Simulation summary

1. Bi (bismuth) (Pnma, #62): SevenNet-0 (machine-learned potential) (remark: doubtful) cell volume per atom 35 Å3/atom [experimental value: Bi (R-3m): volume = 35.38 Å³/atom (diffraction)]
2. Ta$_{3}$VS$_{6}$Se$_{2}$ (P3m1, #156): rVV10 cell volume per atom 20 Å3/atom
3. SeO2 (Pmc21), -2% biaxial strain in the (010) plane: CHGNet 0.3.0+D3(BJ) (machine-learned potential) (remark: doubtful: it relaxed to a cell whose proportions differ from the given one's by over 8%) cell volume per atom 13 Å3/atom [experimental value: unstrained SeO2 (P42/mbc): volume = 14.65 Å³/atom (173 K, diffraction)]
4. Si (silicon) (P4$_{2}$/mnm, #136): DFT-LDA cell volume per atom 23 Å3/atom [experimental value: Si (Fd-3m): volume = 20.02 Å³/atom (298 K, diffraction)]
5. CaZnTi$_{4}$O$_{8}$ (Amm2, #38): HSE06 hybrid DFT cell volume per atom 10 Å3/atom
6. CaAgBi (P6$_{3}$/mmc, #194): r2SCAN+SOC cell volume per atom 27 Å3/atom
7. Pt$_{5}$Al$_{3}$ (Cmmm, #65): MACE-MPA-0 (machine-learned potential) cell volume per atom 15 Å3/atom
8. Sc5RuAu4 (P4/mmm): GGA-PBEsol cell volume per atom 18 Å3/atom
9. La$_{2}$AgAuGa$_{4}$ (Amm2, #38): r2SCAN meta-GGA cell volume per atom 21 Å3/atom
10. Nb$_{2}$Co$_{3}$Cu (R$\bar{3}$m, #166), (10$\bar{1}$0) in-plane biaxial strain of +2%: GGA-PBEsol cell volume per atom 13 Å3/atom
11. Sc$_{6}$O$_{3}$N$_{2}$ (C2/m, #12): HSE06 hybrid DFT cell volume per atom 12 Å3/atom
12. Na$_{3}$PuO$_{4}$ (Fmmm, #69), (001) in-plane biaxial strain of +3.6%: GGA-PBEsol cell volume per atom 14 Å3/atom [experimental value: unstrained Na3PuO4 (Fmmm): volume = 13.32 Å³/atom (298 K, diffraction)]
13. CoSnH$_{6}$ (R$\bar{3}$, #148): GGA-PBEsol cell volume per atom 8 Å3/atom
14. ZrMnPt$_{2}$ (Pmmm, #47): r2SCAN meta-GGA (remark: not the ground state) cell volume per atom 16 Å3/atom
15. Zr$_{3}$Co$_{2}$Cu (P4/mmm, #123): GGA-PBEsol cell volume per atom 16 Å3/atom
16. Mo$_{2}$NiPt (Pmm2, #25), under an applied pressure of 2 GPa: GGA-PBEsol cell volume per atom 14 Å3/atom